crystal; space group; case; functional; remark; result; observed
Ag2CuSn; #31; (100) face, film thickness 9.2 Å; PW91; -; near-Fermi-level density of states (DOS, window half-width ≈ 0.2 eV) 0.268 states/eV per atom; -
GaAlAsSb; Pm; -; DFT (PBEsol); -; "a 7.228 Å; lattice constant b 4.184 Å; c lattice constant 13.85 Å"; -
MgIn5; P-62m; neutral B interstitial, 36-atom cell, In-rich; r2SCAN meta-GGA; doubtful: it includes the strain energy of another functional's geometry; defect formation enthalpy ΔHf 1.6 eV; -
gallium fluoride; #167; -; DFT (PBE); -; "a 5.103 Å; c lattice constant 13.29 Å"; a = 5.012, c = 12.99 Å (293 K, diffraction)
Zr3Ti2N5; #166; neutral N vacancy (V_N) (site 1 of 3), 40-atom supercell, elemental reference states; PET-OMat-S (machine-learned potential); -; defect formation enthalpy ΔHf 3.0 eV; -
InAl5N6; #8; substitutional Pb impurity at the Al site (Pb_Al) (site 4 of 5), sublattice concentration 1/10; r2SCAN meta-GGA; doubtful: it includes the strain energy of another functional's geometry; substitutional energy 6.1 eV; -
stishovite (SiO2); P42/mnm; (100) surface, 8.4 Å film; HSE06@PBE; -; calculated bandgap energy 6.7 eV; bulk SiO2 (P42/mnm): optical gap 8.75 eV (single crystal, 290 K, optical absorption threshold)
Zr2Hf2C3N; #139; -; DFT (PBEsol); -; "near-Fermi-level density of states (DOS, window half-width ≈ 0.4 eV) 0.193 states/eV per atom; E_mix (ref. ZrHfN2 and ZrHfC2, both P4/mmm) -43.54 meV atom⁻¹"; -
RuNiSi4; #12; -; PET-OMat-S (machine-learned potential); -; "VRH shear modulus G 55.54 GPa; Hill Young's modulus EH 149.1 GPa"; -
titanium nitride; -; (001) face, film thickness 10.4 Å; DFT-LDA; -; "average nearest-neighbor distance 2.044 Å; slab thickness between the outermost nuclei 8.456 Å; shortest interatomic distance d_min 1.977 Å"; -
gold(I) bromide; #138; 2D slab, thickness 1 layer; revTPSS; -; ionization potential (IP) 5.3 eV; -
MnFeGaAs; #4; -; DFT (PBEsol); -; "near-Fermi-level density of states (DOS, window half-width ≈ 0.2 eV) 0.661 states/eV per atom; electron spin polarization in an energy window around EF -54.82 %; largest on-site spin moment 1.841 μ_B"; -
Pb2Si4C5Ge; #8; -; DFT (PBEsol); doubtful: the cells may differ in a second way, such as a distortion that only some of them made, so their differences needn't come from the stated change; near-Fermi-level density of states (DOS, window half-width ≈ 0.4 eV) 0.219 states/eV per atom; -
GeSiO4; #65; -; HSE06@PBE; -; calculated bandgap energy 5.1 eV; -
P2-sodium cobalt oxide; #194; (11-20) face, film thickness 4.4 Å; DFT (PBE); -; E_vac − EF 3.3 eV; -
Hf2ZrSe6; #162; 2D slab, 4-layer-thick film; PBE+D3(BJ); -; ionization potential (IP) 5.4 eV; -
Nb2WMoS8; #25; substitutional Ta impurity at the Nb site (Ta_Nb) (site 2 of 2), sublattice concentration 1/4; r2SCAN+rVV10; -; substitutional energy 0.0 eV; -
calcite calcium carbonate; -; neutral C vacancy (V_C), 40 atoms per supercell; DFT (PBEsol); -; "net μ_spin per cell 4 μ_B; largest on-site spin moment 1.020 μ_B"; -
dicalcium nitride; #166; (11-20) face, film thickness 7.2 Å; DFT (PBE); -; "average nearest-neighbor distance 2.241 Å; slab thickness between the outermost nuclei 5.425 Å; shortest interatomic distance d_min 2.193 Å"; -
FeB-type titanium monosilicide; #62; substitutional Sb impurity at the Si site (Sb_Si), x_Sb = 25%; DFT (PBEsol); -; "a 6.694 Å; lattice constant b 3.720 Å; c lattice constant 5.080 Å; ⟨dNN⟩ (dopant site, 9-fold coordination) 2.744 Å; atomic volume change ΔΩ/Ω0 9.090 %"; -
ZrGeSi4N8; #6; -; GFN1-xTB (tight binding); doubtful: the cell is unstable against strain in DFT; bulk modulus 118 GPa; -
Heusler MnRh2Ge; -; -; DFT (PBE); -; magnetic moment 1.2 μB per atom; saturation moment per atom 1.07 μB (L21, spontaneous magnetisation at 4.2 or 5 K)
Sb2Se3; Pnma; sheet, 2 layers; PBE0@PBE; -; calculated smallest direct gap 1.972 eV; bulk Sb2Se3 (orthorhombic, Pnma): smallest direct gap 1.17 eV (298 K)
W2Ta2S3Se5; #156; -; rVV10; -; "a 3.370 Å; c lattice constant 25.68 Å; volumetric mass density 8.023 g/cm^3; average nearest-neighbor distance 2.548 Å; mean interatomic distance between selenium and its 3 nearest neighbouring atoms 2.598 Å"; -
α-lithium aluminum hexahydride; -; substitutional Ge impurity at the Al site (Ge_Al) (site 2 of 2), sublattice concentration 1/4; r2SCAN meta-GGA; -; "net μ_spin per cell 0.999 μ_B; largest on-site spin moment 0.236 μ_B"; -
Bi4I3Br; #8; -; MACE-MPA-0+D3(BJ) (machine-learned potential); -; bulk modulus 16 GPa; -
Zn2HfZrO6; R3; -; SevenNet-l3i5 (machine-learned potential); -; E_mix (ref. ZnZrO3 and ZnHfO3, both R3c) 0.072 meV atom⁻¹; -
Zr2Pt3S2Se8; #164; substitutional Br impurity at the S site (Br_S), sublattice concentration 1/6; MACE-MPA-0 (machine-learned potential); doubtful: it includes the strain energy of another functional's geometry; substitutional energy 0.0 eV; -
ZrSi2; Fddd; (001) surface, 11.2 Å film; DFT (PBE); doubtful: it includes the strain energy of another functional's geometry; surface energy σ 1.7 J m⁻²; -
YScAlN3; P3m1; -; B3LYP; -; "calculated max. energy gap near EF 1.904 eV; calculated E_gap (HOMO-LUMO) 1.904 eV"; -
HfZr2N3; Immm; (001) surface, 14.4 Å film; DFT (PBEsol); -; near-Fermi-level density of states (DOS, window half-width ≈ 0.2 eV) 0.380 states/eV per atom; -
ZrTa2Nb3N6; #8; neutral Zr-on-Ta antisite (Zr_Ta) (site 1 of 2), 36 atoms per supercell; AM05; -; near-Fermi-level density of states (DOS, window half-width ≈ 0.4 eV) 0.288 states/eV per atom; -